DFT results

We ran PET-OMAD-S+D3(BJ) (machine-learned potential) on tetragonal NaNbO$_{3}$ (#127) (+1% biaxial strain in the (100) plane) and found that its energy relative to the unstrained cell is 2.574 meV/atom and its mean in-plane stress, positive in tension is 3.450 GPa. We ran DFT (PBEsol) on TiSiO4 (I41md) and found that its hole mass (harmonic mean over directions) is 1.554 m_e. We ran DFT (PBE) on Li4CaCdGe2 (R-3m) (-2% biaxial strain in the (0001) plane) and found that its density of states within about 0.2 eV of the Fermi level is 0.245 states/eV per atom, its energy relative to the unstrained cell is 3.553 meV/atom and its mean in-plane stress, positive in tension is -1.506 GPa. When In$_{4}$PAs$_{2}$Sb (#38) is calculated with vdW-DF2, the volume is 33.8 Å³ per atom. We ran HSE06@PBE on an isolated sheet of As$_{4}$S$_{3}$Se$_{3}$ (remark: doubtful) and found that its electron affinity is 4.12 eV. We ran HSE06@PBE on GaP (R-3m) (+2% biaxial strain in the (11-20) plane, other dimensions held) and found that its calculated band gap is 1.29 eV. Experiment gives unstrained GaP (phase not stated) a band gap of 2.26 eV (indirect, approximate). When HfPtTe$_{4}$ (#10) is calculated with vdW-DF-cx, the volume is 28.1 Å³ per atom. We ran HSE06@PBE on a sheet of CdPb3O4 (+2.4% biaxial strain in its plane) (remark: doubtful) and found that its ionization potential is 5.13 eV. We ran DFT (PBE) on Hf$_{3}$ZrO$_{8}$ (#38) (+1.5% biaxial strain in the (001) plane) and found that its energy relative to the unstrained cell is 8.229 meV/atom and its mean in-plane stress, positive in tension is 7.979 GPa. When AlInPSb (#25) is calculated with DFT (PBEsol) (remark: without LO-TO splitting), the top optical phonon is 367 cm⁻¹. We ran MACE-MPA-0 (machine-learned potential) on orthorhombic Al2YLuO6 (No. 44) and found that its volume is 10.2 Å³ per atom. We ran DFT (PBEsol) on Sr$_{2}$NbTiO$_{6}$ (#123) (at 12 GPa) and found that its volume is 11.7 Å³ per atom. When In$_{4}$P$_{2}$AsSb (#160) (+1.6% biaxial strain in the (0001) plane, other dimensions held) is calculated with GFN1-xTB (tight binding), the energy relative to the unstrained cell is 5.608 meV/atom and the mean in-plane stress, positive in tension is 1.886 GPa. We ran MACE-MPA-0 (machine-learned potential) on LaGaPb (P63/mmc) and found that its elastic constant C44 is 25.67 GPa, its Poisson's ratio (Hill average) is 0.370, its longitudinal speed of sound in a polycrystal is 2.963 km/s, its transverse speed of sound in a polycrystal is 1.346 km/s and its elastic Debye temperature is 147.7 K. When ScBiO$_{2}$Te (#107) (-3% biaxial strain in the (110) plane) is calculated with GW (G0W0 from PBE), the calculated smallest direct gap is 2.362 eV. When Mo (Im-3m) is calculated with DFT (PBE), the volume is 15.8 Å³ per atom. Experiment gives it a volume of 15.58 Å³/atom (diffraction).